Computed values

Task: estimate the PBEsol result for rhombohedral perovskite caesium germanium iodide.
Answer: C33 24.02 GPa, C44 11.06 GPa and longitudinal wave velocity of the polycrystalline aggregate 2.519 km s⁻¹

Task: estimate the PBEsol result for GeSi7 [P-4m2].
Answer: C33 151.2 GPa, C44 71.88 GPa, isotropic Poisson ratio (VRH) 0.229, Vickers hardness (empirical model) 9.054 GPa, longitudinal wave velocity of the polycrystalline aggregate 7.902 km s⁻¹ and transverse elastic wave velocity in the polycrystal 4.683 km s⁻¹

Q: What does PBE+D3 give for InGaSe2 [No. 160]?
A: The C33 is 40.59 GPa, the C44 is 11.09 GPa and the isotropic Poisson ratio (VRH) is 0.252.

Q: What does PBE give for AuGaTe2 [No. 160]?
A: The C33 is 66.76 GPa, the C44 is 12.15 GPa, the isotropic Poisson ratio (VRH) is 0.377, the longitudinal wave velocity of the polycrystalline aggregate is 2.981 km s⁻¹, the transverse elastic wave velocity in the polycrystal is 1.325 km s⁻¹ and the Debye temperature derived from elastic moduli is 139.9 K.

Task: estimate the PBEsol result for Ge9Si [I-4m2].
Answer: C33 107.8 GPa, C44 54.23 GPa, isotropic Poisson ratio (VRH) 0.216, Vickers hardness (empirical model) 6.754 GPa, longitudinal wave velocity of the polycrystalline aggregate 5.054 km s⁻¹ and transverse elastic wave velocity in the polycrystal 3.041 km s⁻¹

Q: What does WC give for Ba2ZrPbO6 [No. 123]?
A: The C33 is 278.3 GPa, the C44 is 72.72 GPa, the isotropic Poisson ratio (VRH) is 0.249, the longitudinal wave velocity of the polycrystalline aggregate is 5.857 km s⁻¹, the transverse elastic wave velocity in the polycrystal is 3.386 km s⁻¹ and the Debye temperature derived from elastic moduli is 450.4 K.

As measured, Se (P3121) has a C33 of 74.1 GPa, a C44 of 14.9 GPa (hexagonal, single crystal, 300 K) and a Poisson's ratio of 0.27 (from measured elastic constants, ultrasonic).
Q: What does PBE give for trigonal elemental selenium [No. 152]?
A: The C33 is 70.63 GPa, the C44 is 11.77 GPa and the isotropic Poisson ratio (VRH) is 0.224.

In experiments on V2O3 (phase not stated), the Debye temperature is 610 K (150 to 273 K, calorimetric). In experiments on V2O3 (α-Al2O3 type (trigonal), R-3c), the Poisson's ratio is 0.294 (single crystal, 298 K, Hill average, ultrasonic pulse), the longitudinal speed of sound is 7.517 km/s (single crystal, 273 K, Hill average, ultrasonic pulse) and the transverse speed of sound is 4.058 km/s (single crystal, 273 K, Hill average, ultrasonic pulse).
Q: What does PBEsol give for V2O3 (vanadium trioxide) [No. 166]?
A: The C33 is 40.11 GPa, the C44 is 20.67 GPa, the isotropic Poisson ratio (VRH) is 0.365, the longitudinal wave velocity of the polycrystalline aggregate is 6.489 km s⁻¹, the transverse elastic wave velocity in the polycrystal is 2.987 km s⁻¹ and the Debye temperature derived from elastic moduli is 381.5 K.

Measurements on AlSb (F-43m) find a longitudinal speed of sound of 4.85 km/s (298 K) and a transverse speed of sound of 2.84 km/s. Measurements on AlSb (sphalerite, F-43m) find a Knoop hardness of 395 kgf/mm², or 3.87 GPa (25 g load). Measurements on AlSb (zincblende, F-43m) find a Poisson's ratio of 0.33.
Q: What does PBE give for wurtzite AlSb [P63mc]?
A: The C33 is 104.4 GPa, the C44 is 23.03 GPa, the isotropic Poisson ratio (VRH) is 0.260, the Vickers hardness (empirical model) is 4.255 GPa, the longitudinal wave velocity of the polycrystalline aggregate is 4.615 km s⁻¹ and the transverse elastic wave velocity in the polycrystal is 2.627 km s⁻¹.

Measurements on CdSnP2 (I-42d) find a Debye temperature of 264 K (chalcopyrite).
Q: What does LDA give for chalcopyrite cadmium tin diphosphide [No. 122]?
A: The C33 is 95.50 GPa, the C44 is 44.86 GPa, the isotropic Poisson ratio (VRH) is 0.289, the longitudinal wave velocity of the polycrystalline aggregate is 4.750 km s⁻¹, the transverse elastic wave velocity in the polycrystal is 2.586 km s⁻¹ and the Debye temperature derived from elastic moduli is 296.1 K.

Q: What does PBE give for Zn2SnGeO6 [No. 146]?
A: The C33 is 262.6 GPa and the C44 is 74.02 GPa.

Task: estimate the PBEsol result for TiMoRh3Co3 [P4mm].
Answer: C33 412.5 GPa, C44 193.0 GPa, isotropic Poisson ratio (VRH) 0.260, longitudinal wave velocity of the polycrystalline aggregate 6.754 km s⁻¹, transverse elastic wave velocity in the polycrystal 3.846 km s⁻¹ and Debye temperature derived from elastic moduli 549.0 K

Q: What does LDA give for K2Ca2AsBi [No. 99] (on the lattice of K2Ca2AsSb)?
A: The C33 is 40.44 GPa, the C44 is 6.70 GPa, the isotropic Poisson ratio (VRH) is 0.300, the longitudinal wave velocity of the polycrystalline aggregate is 3.263 km s⁻¹, the transverse elastic wave velocity in the polycrystal is 1.744 km s⁻¹ and the Debye temperature derived from elastic moduli is 179.4 K.

Task: estimate the PBEsol result for GeSe2 [I-42d] (remark: doubtful: it relaxed to a cell whose proportions differ from the given one's by over 8%).
Answer: C33 37.58 GPa, C44 20.45 GPa, isotropic Poisson ratio (VRH) 0.253, longitudinal wave velocity of the polycrystalline aggregate 2.657 km s⁻¹, transverse elastic wave velocity in the polycrystal 1.529 km s⁻¹ and Debye temperature derived from elastic moduli 167.4 K

Experiment gives unstrained CdS (P63mc) a Poisson's ratio of 0.364 (isotropic average of measured elastic constants) and a longitudinal speed of sound of 4.47 km/s. Experiment gives unstrained CdS (greenockite, P63mc) a C33 of 95.2 GPa (single crystal). Experiment gives unstrained CdS (hexagonal, class 6mm, P63mc) a transverse speed of sound of 1800 m/s (piezoelectrically stiffened shear mode v4D). Experiment gives unstrained CdS (wurtzite, P63mc) a C44 of 15 GPa (300 K) and a Debye temperature of 219 K (0 K).
Q: What does revPBE+D3(BJ) give for CdS (cadmium(II) sulfide) [No. 186] (on the lattice of CdSe)?
A: The C33 is 61.69 GPa, the C44 is 15.03 GPa, the isotropic Poisson ratio (VRH) is 0.266, the longitudinal wave velocity of the polycrystalline aggregate is 3.579 km s⁻¹, the transverse elastic wave velocity in the polycrystal is 2.021 km s⁻¹ and the Debye temperature derived from elastic moduli is 218.8 K.

Experimentally, Ru (hcp, P63/mmc) at ambient pressure has a C33 of 633.7 GPa (single crystal, 173 K). Experimentally, Ru (hexagonal, P63/mmc) at ambient pressure has a C44 of 180.6 GPa (single crystal, 298 K).
Task: estimate the PBE result for hexagonal close-packed elemental ruthenium (at 4 GPa).
Answer: C33 687.9 GPa and C44 197.3 GPa

When CdTe (sphalerite, F-43m) is measured, the Debye temperature is 164 K (0 K). When CdTe (zincblende, F-43m) is measured, the Poisson's ratio is 0.41, the longitudinal speed of sound is 3.35 km/s and the transverse speed of sound is 1.7 km/s (300 K).
Q: What does revPBE give for wurtzite CdTe [P63mc]?
A: The C33 is 56.71 GPa, the C44 is 10.76 GPa, the isotropic Poisson ratio (VRH) is 0.324, the longitudinal wave velocity of the polycrystalline aggregate is 3.024 km s⁻¹, the transverse elastic wave velocity in the polycrystal is 1.543 km s⁻¹ and the Debye temperature derived from elastic moduli is 153.7 K.

Task: estimate the PBE result for KBa4Sb3O [I4/mcm].
Answer: C33 47.22 GPa, C44 17.82 GPa, isotropic Poisson ratio (VRH) 0.230, longitudinal wave velocity of the polycrystalline aggregate 3.123 km s⁻¹, transverse elastic wave velocity in the polycrystal 1.849 km s⁻¹ and Debye temperature derived from elastic moduli 182.8 K

Experimentally, CdSnO3 (perovskite structure, Pnma) has a longitudinal speed of sound of 6.33 km/s (polycrystal) and a transverse speed of sound of 3.38 km/s (polycrystal).
Q: What does PBE+D3(BJ) give for CdSnO3 (cadmium metastannate) [No. 155]?
A: The C33 is 184.2 GPa, the C44 is 47.83 GPa, the isotropic Poisson ratio (VRH) is 0.346, the longitudinal wave velocity of the polycrystalline aggregate is 5.430 km s⁻¹, the transverse elastic wave velocity in the polycrystal is 2.634 km s⁻¹ and the Debye temperature derived from elastic moduli is 370.9 K.

Task: estimate the PBE result for Ga2CS [No. 156] (remark: doubtful).
Answer: C33 124.7 GPa and isotropic Poisson ratio (VRH) 0.240

Q: What does PBE give for ScTl3C3 [P63/mmc]?
A: The C33 is 75.99 GPa and the C44 is 31.49 GPa.

Q: What does PBE+D3(BJ) give for Janus SnSSe [P3m1]?
A: The C33 is 31.54 GPa and the C44 is 10.89 GPa.

Q: What does PBEsol give for LiAlSi [No. 129]?
A: The C33 is 82.08 GPa, the C44 is 21.10 GPa, the isotropic Poisson ratio (VRH) is 0.292, the longitudinal wave velocity of the polycrystalline aggregate is 6.217 km s⁻¹, the transverse elastic wave velocity in the polycrystal is 3.372 km s⁻¹ and the Debye temperature derived from elastic moduli is 431.9 K.

Q: What does PBE give for Zn2STe [No. 160]?
A: The C33 is 103.2 GPa, the C44 is 22.10 GPa, the isotropic Poisson ratio (VRH) is 0.292, the longitudinal wave velocity of the polycrystalline aggregate is 4.226 km s⁻¹, the transverse elastic wave velocity in the polycrystal is 2.291 km s⁻¹ and the Debye temperature derived from elastic moduli is 260.5 K.

Experimentally, CdSe (P63mc) has a C33 of 83.6 GPa (single crystal, 298 K), a C44 of 13.17 GPa (hexagonal), a Poisson's ratio of 0.37, a longitudinal speed of sound of 3.86 km/s (single crystal, 300 K, piezoelectrically active mode), a transverse speed of sound of 1.54 km/s (single crystal, 300 K, piezoelectrically active shear mode) and a Debye temperature of 180 K.
Task: estimate the PBE result for wurtzite cadmium(II) selenide.
Answer: C33 74.63 GPa, C44 12.65 GPa, isotropic Poisson ratio (VRH) 0.353, longitudinal wave velocity of the polycrystalline aggregate 3.499 km s⁻¹, transverse elastic wave velocity in the polycrystal 1.667 km s⁻¹ and Debye temperature derived from elastic moduli 179.5 K

Q: What does r2SCAN give for Na2Te (disodium telluride) [No. 194]?
A: The C33 is 26.56 GPa and the C44 is 12.59 GPa.

Q: What does PBE give for AlGaP2 [No. 156]?
A: The C33 is 172.3 GPa, the C44 is 39.24 GPa, the isotropic Poisson ratio (VRH) is 0.249, the Vickers hardness (empirical model) is 7.237 GPa, the longitudinal wave velocity of the polycrystalline aggregate is 6.744 km s⁻¹ and the transverse elastic wave velocity in the polycrystal is 3.897 km s⁻¹.

Task: estimate the PBEsol result for TaNbMoP3 [R3].
Answer: C33 438.4 GPa, C44 201.4 GPa, isotropic Poisson ratio (VRH) 0.245, longitudinal wave velocity of the polycrystalline aggregate 6.794 km s⁻¹, transverse elastic wave velocity in the polycrystal 3.948 km s⁻¹ and Debye temperature derived from elastic moduli 528.3 K

Task: estimate the rev-vdW-DF2 result for WMoS2Se2 [No. 156].
Answer: C33 52.89 GPa, C44 17.58 GPa and isotropic Poisson ratio (VRH) 0.208

Experiment gives InP (F-43m) a microindentation hardness of 4.1 GPa, a longitudinal speed of sound of 4.99 km/s and a transverse speed of sound of 3.1 km/s. Experiment gives InP (zincblende, F-43m) a Poisson's ratio of 0.369 (300 K, stress and strain within {111} plane; derived from measured elastic constants, ultrasonic wave velocity).
Task: estimate the PBE result for wurtzite indium monophosphide.
Answer: C33 119.1 GPa, C44 25.80 GPa, isotropic Poisson ratio (VRH) 0.279, Vickers hardness (empirical model) 4.654 GPa, longitudinal wave velocity of the polycrystalline aggregate 4.686 km s⁻¹ and transverse elastic wave velocity in the polycrystal 2.595 km s⁻¹

Task: estimate the PBEsol result for LaAuSb2 [No. 129].
Answer: C33 90.45 GPa, C44 34.48 GPa, isotropic Poisson ratio (VRH) 0.302, longitudinal wave velocity of the polycrystalline aggregate 3.555 km s⁻¹, transverse elastic wave velocity in the polycrystal 1.893 km s⁻¹ and Debye temperature derived from elastic moduli 214.5 K

Task: estimate the PBE result for BaLaGaO4 [I4mm] (remark: doubtful).
Answer: C33 140.0 GPa